Simulation summary

1. Br2Cl2CrRb2 [#139]: SevenNet-l3i5 (machine-learned potential) volume per atom 31.6 Å³/atom
2. Hf4NbC5 [I4/m]: HISS volume per atom 12.1 Å³/atom
3. C5HfTi3W [#160], pressure: 2 GPa: PET-MAD-S 1.6 (machine-learned potential) volume per atom 10.6 Å³/atom
4. C3H5NS2 [#2]: rVV10 volume per atom 11.0 Å³/atom [experiment: volume 11.34 Å³/atom (120 K, diffraction)]
5. AlCu4InS6 [#8], +2% uniaxial strain parallel to [001]: HISS volume per atom 19.2 Å³/atom
6. B2V3 [#127]: PBEsol volume per atom 9.7 Å³/atom [experiment: volume 10.02 Å³/atom (diffraction)]
7. HfNbSnTi [#99], -0.8% (001) biaxial strain: r2SCAN+SOC volume per atom 19.3 Å³/atom
8. Ni3GeS4 [Amm2]: PET-OMat-S (machine-learned potential) volume per atom 17.1 Å³/atom
9. R-phase NiTi [#147], -1% (0001) biaxial strain: PET-OMAD-S (machine-learned potential) volume per atom 13.0 Å³/atom [experiment: unstrained NiTi (P-3): volume 13.66 Å³/atom (diffraction)]
10. CoPd2PtTe6 [#148]: MACE-MPA-0 (machine-learned potential) volume per atom 23.7 Å³/atom
11. C14H12N2O4 [#2], +0.8% (001) biaxial strain: r2SCAN+rVV10 volume per atom 9.1 Å³/atom [experiment: unstrained C14H12N2O4 (P-1): volume 9.71 Å³/atom (173 K, diffraction)]
12. Rh5TlAl4 [P4/mmm]: HSE03 volume per atom 14.0 Å³/atom
13. NbTiV4 [#216]: HSEsol volume per atom 14.3 Å³/atom
14. SnTi3 [#63], -1.5% (001) biaxial strain: PET-MAD-S 1.6 (machine-learned potential) volume per atom 17.6 Å³/atom
15. InN2Y3 [#194], pressure: 4 GPa: TM volume per atom 18.1 Å³/atom
16. Pb2LiCuS2F2 [P-4m2], -2.4% biaxial strain in the (001) plane: PBEsol volume per atom 16.4 Å³/atom